Computed values

1. Ga₃U (space group Pm3̄m, No. 221): r²SCAN mean atomic volume 19 Å³/atom; vs observed: volume = 19.16 Å³/atom (diffraction)
2. PdMg₅ (space group P6̄2m, No. 189): r²SCAN average Bader volume per Mg atom 9.0 Å^3, average Bader volume per Pd atom 52.2 Å^3
3. C₁₁H₁₀N₂O₃S (space group P1̄, No. 2): HSE06 theoretical minimum direct band gap 2.08 eV, theoretical band gap with SOC 2.04 eV
4. AlHgTeI (space group P3m1, No. 156): r2SCAN shifted to the HSE06 gap+SOC index of refraction at 589 nm for light polarized perpendicular to the c-axis 2.68, refractive index for 589 nm light polarised parallel to the c-axis 2.81
5. ZnMgCa₂ (space group P4/mmm, No. 123): r²SCAN formation energy -0.2 eV per atom
6. CaIrSn2 (space group Cmcm): r²SCAN formation energy -0.6 eV per atom
7. NiNb₂S₅ (space group Cmcm, No. 63): r2SCAN+rVV10 mean atomic volume 20 Å³/atom
8. TiCs₂TeSe₂ (space group Cmcm, No. 63): HSE06 theoretical band-gap energy 1.7 eV